Benchmark for CeCoSi (P4/nmm)

Band gap. Calculations give 0.00 eV with PBE, 0.00 eV with PBEsol, 0.00 eV with WC, 0.00 eV with r2SCAN+rVV10, 0.00 eV with LDA, 0.00 eV with r2SCAN and 0.00 eV with LDA (VWN). In the lab it is 0 eV (a metal, no gap).

Lattice constant a. Calculations give 3.951 Å with PBEsol. Measurements give 4.036 Å (PbFCl type, single crystal).

Lattice constant c. Calculations give 6.685 Å with PBEsol. In the lab it is 6.978 Å (tetragonal CeFeSi type, powder X-ray diffraction), 6.987 Å (tetragonal CeFeSi-type, 300 K, X-ray diffraction) and 6.935 Å (PbFCl type, single crystal).